Computed values

Compound & Space group & Case & Method & Remark & Result & experiment \\
\hline
sodium scandium oxide NaScO2 & I4_1/amd, no. 141 & - & DFT-LDA & - & volume 11 Å³/atom & NaScO2 (R-3m): volume = 11.77 Å³/atom (diffraction) \\
Ag1 In1 Se1 Te1 & I2_12_12_1, no. 24 & - & DFT (r2SCAN) & - & volume 31 Å³/atom & - \\
Bi3 Cd3 Ga3 S2 Se1 & Cm, no. 8 & - & SevenNet-0 (machine-learned potential) & - & shear modulus (Hill average) 9.05 GPa; Young's modulus (Hill average) 24.82 GPa; Poisson's ratio (Hill average) 0.371; longitudinal speed of sound in a polycrystal 2.727 km/s; transverse speed of sound in a polycrystal 1.235 km/s; elastic Debye temperature 132.4 K & - \\
Ge3Si11 & R3m & - & DFT (r2SCAN) & - & volume 21 Å³/atom & - \\
Hg2 S1 Te6 Zn5 & R3m, no. 160 & - & LC-ωPBE+SOC & - & theoretical band gap 4.4 eV & - \\
C4F12P2 & P-1 & - & PET-MAD-S 1.6+D3(BJ) (machine-learned potential) & - & shear modulus (Hill average) 5.60 GPa; Young's modulus (Hill average) 14.25 GPa; Poisson's ratio (Hill average) 0.272 & - \\
Ge3 Hg4 Si1 Te4 & P3m1, no. 156 & -0.75% isotropic strain within the (0001) plane & DFT (r2SCAN) & - & strain normal to the (0001) plane 1.064 % & - \\
NbGa intermetallic & Cmcm, no. 63 & -1% isotropic strain within the (010) plane & DFT (r2SCAN) & - & mean Fermi velocity 4.631 10⁵ m/s; energy relative to the unstrained cell 3.514 meV/atom; mean in-plane stress, positive in tension -3.412 GPa & - \\
SrMg2Si2O7 & Imm2 & - & PBEsol+U & - & electron effective mass 0.40 m_e & - \\
Ag1 Br5 I1 Na2 Y1 & P1, no. 1 & - & DFT (PBEsol) & - & highest zone-centre vibration of the computed cell 198.7 cm⁻¹ & - \\
barium strontium calcium oxide BaSr2Ca2O5 & C2/m, no. 12 & - & DFT (r2SCAN) & without LO-TO splitting & highest zone-center phonon 450 cm-1 & - \\
Nb3Zn intermetallic & Pm-3n, no. 223 & - & BEEF-vdW & - & density of states within about 0.2 eV of the Fermi level 1.440 states/eV per atom & - \\
C1 Si6 Sn3 & Cm, no. 8 & - & PET-MAD-S 1.6 (machine-learned potential) & - & shear modulus (Hill average) 46.98 GPa; Young's modulus (Hill average) 117.7 GPa; highest zone-centre vibration of the computed cell 576.7 cm⁻¹; Poisson's ratio (Hill average) 0.253; Vickers hardness (empirical estimate) 7.093 GPa; longitudinal speed of sound in a polycrystal 5.904 km/s & - \\
Mg2SnGeN4 & I-4 & - & hybrid DFT (HSE06) & - & elastic constant C13 129.1 GPa; elastic constant C33 194.4 GPa; elastic constant C44 123.9 GPa; Poisson's ratio (Hill average) 0.281; longitudinal speed of sound in a polycrystal 7.258 km/s; transverse speed of sound in a polycrystal 4.005 km/s & - \\
CaMgZn2In intermetallic & I-4m2, no. 119 & cell parameters taken from CaMgZn2Al & PET-MAD-S 1.6 (machine-learned potential) & without LO-TO splitting & highest zone-center phonon 269 cm-1 & - \\
Heusler MnCo2Ge & - & P = 10 GPa & DFT (r2SCAN) & - & theoretical band gap 0.0 eV & MnCo2Ge (L21 Heusler, Fm-3m) at ambient pressure: band gap = 0 eV (metallic, no gap) \\
post-perovskite magnesium metagermanate & - & uniaxial [010] strain of +1.5% & DFT (PBEsol) & without LO-TO splitting & highest zone-center phonon 724 cm-1 & unstrained MgGeO3 (R-3): highest zone-centre phonon = 719 cm⁻¹ (powder, 293 K, Raman spectroscopy) \\
magnesium cadmium oxide MgCd2O3 & P-3m1, no. 164 & +0.75% isotropic strain within the (0001) plane & PET-OMat-S (machine-learned potential) & - & volume 12 Å³/atom & - \\
As1 La1 Ru2 Si1 & I4mm, no. 107 & under biaxial strain of +1% in the (001) plane, other dimensions fixed & DFT (r2SCAN) & without LO-TO splitting & highest zone-center phonon 360 cm-1 & - \\
lanthanum palladium zinc germanide LaPdZnGe2 & I-4m2, no. 119 & -1% isotropic strain within the (110) plane & DFT (PBEsol) & - & lowest optical phonon at the zone centre (negative if imaginary) 35.64 cm⁻¹ & - \\
Ge1 Se4 Sr2 & P2_1/m, no. 11 & cell parameters taken from Sr2GeS4 & hybrid DFT (HSE06) & - & theoretical band gap 2.1 eV & unstrained Ge1 Se4 Sr2 (Ama2): band gap = 2.0 eV (optical) \\
sodium zinc tin sulfide Na2ZnSnS4 & I-42m, no. 121 & - & DFT (PBEsol) & - & mean electronic relative permittivity 4.730; long-wavelength refractive index (mean over directions) 2.175 & - \\
Ge2 Pb3 Sn1 & Imm2, no. 44 & - & DFT (r2SCAN) & - & lowest optical phonon at the zone centre (negative if imaginary) 13.93 cm⁻¹ & - \\
Pb3MgSe2Te2 & R3m & -1% biaxial strain in the (10-10) plane & DFT (r2SCAN) & - & energy relative to the unstrained cell 1.431 meV/atom; mean in-plane stress, positive in tension -0.769 GPa & - \\
TiRhAg2Al8 & P422 & - & DFT (r2SCAN) & - & density of states within about 0.4 eV of the Fermi level 0.423 states/eV per atom & - \\
tin indium oxide Sn3InO & Pm-3m, no. 221 & - & DFT-LDA & without LO-TO splitting & highest zone-center phonon 98 cm-1 & - \\
YLu3Sb2Te2 & Cm & - & PET-OMAD-S (machine-learned potential) & - & bulk modulus 52 GPa & - \\
S1 Te1 W1 & C2/m, no. 12 & - & r²SCAN+rVV10 & without LO-TO splitting & highest zone-center phonon 356 cm-1 & - \\
beryllium zinc telluride BeZnTe2 & P-4m2, no. 115 & uniaxial [001] strain of -0.75% & DFT (r2SCAN) & - & mean transverse strain 0.267 % & - \\
Ag1 Al4 Au4 Sr2 Zn1 & C2/m, no. 12 & P = 0.5 GPa & DFT (r2SCAN) & - & longest distance from Al to its first shell of neighbours 2.844 Å; change in volume -0.684 % & - \\
N1 Si1 Ti2 & R3m, no. 160 & - & SevenNet-l3i5 (machine-learned potential) & - & elastic constant C44 90.10 GPa; Poisson's ratio (Hill average) 0.299; longitudinal speed of sound in a polycrystal 8.004 km/s; transverse speed of sound in a polycrystal 4.285 km/s; elastic Debye temperature 613.8 K & - \\
Y3GaAlSb5 & R3m & - & r²SCAN+SOC & doubtful: it includes the strain energy of another functional's geometry & formation energy -0.5 eV/atom & - \\